Calculated properties

[PBE] C2 Ge1 Si9 (P3m1, trigonal): unit cell dimension a = 3.644 Å, cell parameter along the c axis = 18.30 Å
[PBE+D3(BJ)] bulk Janus 3R-MoSSe: unit cell dimension a = 3.215 Å, cell parameter along the c axis = 18.37 Å, mass per unit volume = 6.271 g cm⁻³, mean NN distance = 2.443 Å, avg. interlayer spacing = 6.122 Å
[PBE] zinc-blende SiGe (F4̄3m, cubic): unit cell dimension a = 5.613 Å, mass per unit volume = 3.784 g cm⁻³, mean NN distance = 2.430 Å, mean bond length at the Ge site for 4-fold coordination = 2.430 Å
[PBEsol] BeOs₂Si (beryllium osmium silicide), thin film exposing the (110) face, about 8 Å thick (on the ordered crystal's own axes): unit cell dimension a = 4.050 Å, b = 5.728 Å, mean NN distance = 2.446 Å, geometric thickness (center to center of the outermost atoms) = 6.133 Å
[PBE] Rb5Ca2As3 (I4/mmm): unit cell dimension a = 5.411 Å, cell parameter along the c axis = 25.56 Å, mass per unit volume = 3.250 g cm⁻³, mean NN distance = 3.416 Å, mean bond length at the Rb site for 11-fold coordination = 3.755 Å
[rev-vdW-DF2] SnNbS₄ (tin niobium sulfide) (P3m1, trigonal), Cr-for-Nb substitution, 1 in 4: unit cell dimension a = 3.532 Å, cell parameter along the c axis = 11.76 Å, average distance from the dopant site to its 6 nearest neighbors = 2.445 Å, volume change per atom = -0.161 %
[PBEsol] Al3 As2 Sb1 (Imm2, orthorhombic), Ge-for-Sb substitution, 1 in 5: unit cell dimension a = 4.045 Å, b = 12.38 Å, cell parameter along the c axis = 5.875 Å, average distance from the dopant site to its 4 nearest neighbors = 2.479 Å, volume change per atom = -1.426 %
[PBEsol] rock-salt ZrN (Fm3̄m, cubic), P-for-N substitution, 1 in 16: unit cell dimension a = 4.601 Å, average distance from the dopant site to its 6 nearest neighbors = 2.432 Å, volume change per atom = 3.269 %
[r2SCAN] Zr2CN (Pm), Cl substituting for C (site 2 of 4), 25% Cl: unit cell dimension a = 5.665 Å, b = 3.272 Å, cell parameter along the c axis = 11.44 Å, average distance from the dopant site to its 6 nearest neighbors = 2.602 Å, volume change per atom = 5.362 %
[rev-vdW-DF2] Mo2 Se1 Te7 W2 (Pm, monoclinic): unit cell dimension a = 6.067 Å, b = 3.505 Å, cell parameter along the c axis = 14.02 Å, mass per unit volume = 8.535 g cm⁻³, mean NN distance = 2.686 Å, lattice parameter β (conventional cell) = 90.03 degrees
[PBE+D3(BJ)] Hf₂ZrS₆ (hafnium zirconium sulfide) (P3̄m1, trigonal), P-for-S substitution (site 2 of 3), 1 in 24: unit cell dimension a = 3.610 Å, cell parameter along the c axis = 17.01 Å, average distance from the dopant site to its 3 nearest neighbors = 2.562 Å, volume change per atom = -1.315 %
[r2SCAN] S5 Se3 Sn4 (R3m, rhombohedral), Ga-for-Sn substitution (next to 4 S and 2 Se), 25% Ga: unit cell dimension a = 7.231 Å, cell parameter along the c axis = 18.83 Å, average distance from the dopant site to its 6 nearest neighbors = 2.531 Å, volume change per atom = -4.481 %
[r2SCAN] Al3 As3 Bi1 Ga1 (R3m, rhombohedral): unit cell dimension a = 4.128 Å, cell parameter along the c axis = 40.59 Å
[PBEsol] orthorhombic RuB₂: unit cell dimension a = 2.849 Å, b = 4.626 Å, cell parameter along the c axis = 4.024 Å [observed: a = 2.865 Å (neutron powder diffraction, on the paper's own axes)]
[r2SCAN] AlPb2TaO6 (Pmm2): unit cell dimension a = 3.953 Å, b = 7.836 Å, cell parameter along the c axis = 3.956 Å
[PBEsol] MgCdZn₂S₄ (magnesium cadmium zinc sulfide) (Amm2, orthorhombic), In-for-Mg substitution, 1 in 4: unit cell dimension a = 3.924 Å, b = 7.827 Å, cell parameter along the c axis = 11.29 Å, average distance from the dopant site to its 4 nearest neighbors = 2.602 Å, volume change per atom = 1.754 %
[PBE] Hf₂Ti₃N₅ (hafnium titanium nitride) (R3̄m, rhombohedral), C-for-N substitution (next to 6 Hf), 20% C: unit cell dimension a = 3.124 Å, average distance from the dopant site to its 6 nearest neighbors = 2.249 Å, volume change per atom = 1.618 %
[r2SCAN] antifluorite Rb2Se (Fm-3m): unit cell dimension a = 8.049 Å, mass per unit volume = 3.183 g cm⁻³, mean NN distance = 3.485 Å, minimum nearest-neighbour distance = 3.485 Å [observed: a = 8.01 Å (cubic), density = 3.22 g/cm³]
[PBE] MgZn2-type ZrOs₂: unit cell dimension a = 5.224 Å, cell parameter along the c axis = 8.601 Å [observed: a = 5.189, c = 8.526 Å (MgZn2 type (C14))]
[PBE] Sn₃H (tin hydride), 2D form: unit cell dimension a = 4.709 Å, geometric thickness (center to center of the outermost atoms) = 11.94 Å
[PBE] Sr₂TiSnO₆ (strontium titanium tin oxide) (I4/m, tetragonal), Ca-for-Sr substitution, 1 in 8: unit cell dimension a = 5.638 Å, cell parameter along the c axis = 8.107 Å, average distance from the dopant site to its 12 nearest neighbors = 2.818 Å, volume change per atom = -0.696 %
[LDA] HfZr₂S₆ (hafnium zirconium sulfide) (P3̄m1, trigonal): unit cell dimension a = 4.661 Å, cell parameter along the c axis = 8.604 Å, mass per unit volume = 5.675 g cm⁻³, mean NN distance = 2.518 Å, minimum nearest-neighbour distance = 2.494 Å
[PBE] CuAu-ordered AlGaN₂, S-for-N substitution, 1 in 16: unit cell dimension a = 3.213 Å, cell parameter along the c axis = 4.530 Å, average distance from the dopant site to its 4 nearest neighbors = 2.304 Å, volume change per atom = 4.468 %
[r2SCAN] Sr2SnS4 (Ama2), Ga substituting for Sn, 1 in 4: unit cell dimension a = 9.917 Å, b = 10.37 Å, cell parameter along the c axis = 7.311 Å, average distance from the dopant site to its 4 nearest neighbors = 2.295 Å, volume change per atom = -1.787 %
[r2SCAN] Cd1 Mg2 S1 Se2 (Cmc2₁, orthorhombic), As-for-Se substitution, 25% As: unit cell dimension a = 12.76 Å, b = 7.297 Å, cell parameter along the c axis = 6.703 Å, average distance from the dopant site to its 4 nearest neighbors = 2.623 Å, volume change per atom = 0.426 %
[r2SCAN] LaPd2As2 (I4/mmm), Cu substituting for Pd, 1 in 10: unit cell dimension a = 4.311 Å, cell parameter along the c axis = 10.47 Å, average distance from the dopant site to its 4 nearest neighbors = 2.485 Å, volume change per atom = -0.527 %
[PBE+D3(BJ)] As3 Br3 Sb4 (P1̄, triclinic), Se-for-Br substitution (next to 6 Sb), 1 in 9: unit cell dimension a = 4.026 Å, b = 7.251 Å, cell parameter along the c axis = 9.607 Å, average distance from the dopant site to its 6 nearest neighbors = 3.064 Å, volume change per atom = -1.568 %
[r2SCAN] Au₂P₃ (gold phosphide) (C2/m, monoclinic), As-for-P substitution (3-fold site), 1 in 18: unit cell dimension a = 5.894 Å, b = 14.47 Å, cell parameter along the c axis = 4.758 Å, average distance from the dopant site to its 3 nearest neighbors = 2.355 Å, volume change per atom = 0.806 %
[PBEsol] Ge3SSeTe (Cm): unit cell dimension a = 7.042 Å, b = 3.959 Å, cell parameter along the c axis = 9.614 Å, mass per unit volume = 5.657 g cm⁻³, mean NN distance = 2.623 Å, lattice parameter β (conventional cell) = 90.94 degrees
[PBEsol] Ge1 Se1, Sb-for-Ge substitution in a sheet, 1 in 16: unit cell dimension a = 3.949 Å, b = 4.111 Å, geometric thickness (center to center of the outermost atoms) = 2.737 Å, average distance from the dopant site to its 3 nearest neighbors = 2.812 Å, change in the in-plane area per atom = 0.949 %
[PBEsol] GaAlSb2 (R3m), Pb substituting for Al, 1 in 7: unit cell dimension a = 4.381 Å, cell parameter along the c axis = 21.42 Å, average distance from the dopant site to its 4 nearest neighbors = 2.925 Å, volume change per atom = 2.819 %
[PBEsol] ZrGeO4 (I41/a): unit cell dimension a = 4.863 Å, cell parameter along the c axis = 10.52 Å, mass per unit volume = 6.081 g cm⁻³, mean NN distance = 1.838 Å, minimum nearest-neighbour distance = 1.778 Å [observed: a = 4.87, c = 10.57 Å (scheelite type)]